We ran HSE06+D3(BJ) on a sheet of InSbSSe2 [P3m1] (1 layer) and found that its m$_{e}$* is 0.16 mₑ.
We ran SevenNet-l3i5 (machine-learned potential) on AgAu$_{3}$O$_{6}$ [P1, No. 1] and found that its G$_{H}$ is 31.60 GPa, its Hill Young's modulus E$_{H}$ is 81.83 GPa, its Γ-point frequency of the computational cell's topmost phonon branch is 575.4 cm^-1, its mixing enthalpy with respect to Fdd2 Ag$_{2}$O$_{3}$ and Fdd2 Au$_{2}$O$_{3}$ is -19.97 meV atom⁻¹, its Poisson's ratio (Hill) is 0.295 and its longitudinal wave velocity of the polycrystalline aggregate is 3.389 km/s.
When a (010) surface slab of NiYb (about 10 Å thick, with Pt for the outermost Ni) is calculated with PBEsol, the largest single-site spin moment (m$_{max}$) is 0.180 μB.
We ran rVV10 on tetradymite-type Sb2SeTe2 [R-3m] and found that its lattice parameter a is 4.299 Å and its lattice constant c is 30.15 Å. In the lab, Sb2SeTe2 (R-3m) shows a = 4.178, c = 29.896 Å (rhombohedral tetradymite, 300 K, hexagonal setting, powder XRD).
When a neutral vacancy on the Co sublattice (9-fold site) in Hf$_{3}$Co$_{3}$Ga [Cmcm, No. 63] (42-atom cell, from the pure elements) is calculated with r2SCAN, the E$_{form}$ is 1.92 eV.
When a neutral Al antisite on the La site in LaRuPd$_{2}$Al$_{4}$ [R$\bar{3}$m, No. 166] (32-atom cell, from the pure elements) is calculated with r2SCAN, the E$_{form}$ is 3.30 eV.
When RbNdS$_{2}$ [R$\bar{3}$m, No. 166] is calculated with r2SCAN, the volume per atom is 29.3 Å³/atom. In the lab, it shows a volume of 29.06 Å³/atom (293 K, diffraction).
When Bi substituting for Ta in TaCr2 [Fd-3m] (1 in 8) is calculated with PBEsol, the substitution energy is 2.32 eV.
When the (11$\bar{2}$0) surface plane of VPdS$_{2}$ [P$\bar{6}$m2, No. 187] (9.2 Å film) is calculated with r2SCAN, the surface energy γ is 1.06 J/m2.
We ran OFR2 on Ag$_{2}$Al [P$\bar{6}$2m, No. 189] and found that its DOS within ~0.4 eV of E$_{F}$ is 0.267 states/eV per atom.
When KRuO$_{3}$ [R$\bar{3}$m, No. 166] is calculated with PBEsol, the DOS within ~0.4 eV of E$_{F}$ is 0.365 states/eV per atom.
We ran PBEsol on AlB$_{3}$PSbAs$_{2}$ [Cm, No. 8] and found that its DOS within ~0.4 eV of E$_{F}$ is 0.082 states/eV per atom and its mixing enthalpy with respect to Pm AlB$_{3}$PAs$_{3}$ and Pm AlB$_{3}$PSb$_{3}$ is -2.108 meV atom⁻¹.